{"formula": "AlB2N2P", "sg": "I-4m2", "case": "at 5 GPa", "xc": "PBEsol", "remark": "without LO-TO splitting", "maximum zone-center phonon frequency (no LO-TO splitting) [1/cm]": 955}
{"formula": "PdAu2Zn2", "sg": "R-3m, #166", "xc": "MACE-MPA-0 (machine-learned potential)", "remark": "without LO-TO splitting", "maximum zone-center phonon frequency (no LO-TO splitting) [1/cm]": 155}
{"formula": "Nb3V2Cr", "sg": "Cmmm, #65", "case": "(001)-plane biaxial strain: +3.6%", "xc": "HSEsol", "remark": "without LO-TO splitting", "maximum zone-center phonon frequency (no LO-TO splitting) [1/cm]": 265}
{"formula": "MgMnNi4Au2N2", "sg": "I4/mmm, #139", "case": "-3% (100) biaxial strain, out-of-plane dimension fixed", "xc": "MACE-MPA-0 (machine-learned potential)", "remark": "not the ground state; without LO-TO splitting", "maximum zone-center phonon frequency (no LO-TO splitting) [1/cm]": 618}
{"formula": "perovskite YRuO3", "case": "(010)-plane biaxial strain: +2.4%", "xc": "MACE-MPA-0 (machine-learned potential)", "remark": "without LO-TO splitting", "maximum zone-center phonon frequency (no LO-TO splitting) [1/cm]": 535}
{"formula": "Ag2HgGeTe4", "sg": "I-42m", "case": "+1.5% biaxial strain in the (100) plane", "xc": "PBEsol", "remark": "without LO-TO splitting", "maximum zone-center phonon frequency (no LO-TO splitting) [1/cm]": 213}
{"formula": "ScCoNiB2", "sg": "I-4m2, #119", "xc": "PBEsol", "remark": "without LO-TO splitting", "maximum zone-center phonon frequency (no LO-TO splitting) [1/cm]": 572}
{"formula": "211 MAX phase vanadium aluminium carbide", "case": "-1.5% (11-20) biaxial strain, out-of-plane dimension fixed", "xc": "PBEsol", "remark": "without LO-TO splitting", "maximum zone-center phonon frequency (no LO-TO splitting) [1/cm]": 750}
{"formula": "RbSiH2", "sg": "C2", "case": "+2% biaxial strain in the (100) plane", "xc": "r²SCAN", "remark": "without LO-TO splitting", "maximum zone-center phonon frequency (no LO-TO splitting) [1/cm]": 1934}
{"formula": "RbSrMg4", "sg": "F-43m, #216", "xc": "MACE-MPA-0 (machine-learned potential)", "remark": "without LO-TO splitting", "maximum zone-center phonon frequency (no LO-TO splitting) [1/cm]": 183}
{"formula": "Nb2Au3", "sg": "Immm, #71", "xc": "PBEsol", "remark": "without LO-TO splitting", "maximum zone-center phonon frequency (no LO-TO splitting) [1/cm]": 196}
{"formula": "AgCuHgSnS4", "sg": "I-4, #82", "case": "(100)-plane biaxial strain: +0.5%", "xc": "PBEsol", "remark": "without LO-TO splitting", "maximum zone-center phonon frequency (no LO-TO splitting) [1/cm]": 328}
{"formula": "BaSrCu2P2", "sg": "P-3m1, #164", "xc": "r²SCAN", "remark": "without LO-TO splitting", "maximum zone-center phonon frequency (no LO-TO splitting) [1/cm]": 244}
{"formula": "Pd3Sn", "sg": "Pmmn", "case": "on the lattice of Cu3Sn", "xc": "PBEsol", "remark": "without LO-TO splitting", "maximum zone-center phonon frequency (no LO-TO splitting) [1/cm]": 304}
{"formula": "KLi6PO6", "sg": "R-3m", "xc": "PBEsol", "remark": "without LO-TO splitting", "maximum zone-center phonon frequency (no LO-TO splitting) [1/cm]": 697}
{"formula": "strontium hexafluoroplumbate(IV)", "sg": "R-3m, #166", "xc": "LDA+U", "remark": "without LO-TO splitting", "maximum zone-center phonon frequency (no LO-TO splitting) [1/cm]": 540}
{"formula": "Tl2BaSn2Te4", "sg": "C2/m, #12", "case": "uniaxial strain ∥ [010]: -1.5%", "xc": "PBEsol", "remark": "without LO-TO splitting", "maximum zone-center phonon frequency (no LO-TO splitting) [1/cm]": 145}
{"formula": "Au2ZnSiTe4", "sg": "I-4", "xc": "r²SCAN", "remark": "without LO-TO splitting", "maximum zone-center phonon frequency (no LO-TO splitting) [1/cm]": 325}
{"formula": "Mg2STe", "sg": "P3m1", "case": "+1.5% biaxial strain in the (0001) plane", "xc": "CAM-B3LYP", "remark": "without LO-TO splitting", "maximum zone-center phonon frequency (no LO-TO splitting) [1/cm]": 342}
{"formula": "3R-MoSe2", "sg": "R3m", "case": "+0.5% uniaxial strain along [1-100]", "xc": "r2SCAN+D3(BJ)", "remark": "without LO-TO splitting", "maximum zone-center phonon frequency (no LO-TO splitting) [1/cm]": 353, "observed": "MoSe2 (2H, P63/mmc): highest zone-centre phonon 353 cm⁻¹ (few layers, film, 2 layers, 300 K, confocal Raman)"}
{"formula": "MgZrCu4", "sg": "F-43m", "xc": "EAM (force field)", "remark": "without LO-TO splitting", "maximum zone-center phonon frequency (no LO-TO splitting) [1/cm]": 328}
{"formula": "V6CN2", "sg": "P-31m, #162", "xc": "SevenNet-0 (machine-learned potential)", "remark": "without LO-TO splitting", "maximum zone-center phonon frequency (no LO-TO splitting) [1/cm]": 579}
{"formula": "InGa2AlAs4", "sg": "Amm2, #38", "xc": "r²SCAN", "remark": "without LO-TO splitting", "maximum zone-center phonon frequency (no LO-TO splitting) [1/cm]": 353}
{"formula": "CuInAl3GaO8", "sg": "R3m, #160", "xc": "r²SCAN", "remark": "without LO-TO splitting", "maximum zone-center phonon frequency (no LO-TO splitting) [1/cm]": 781}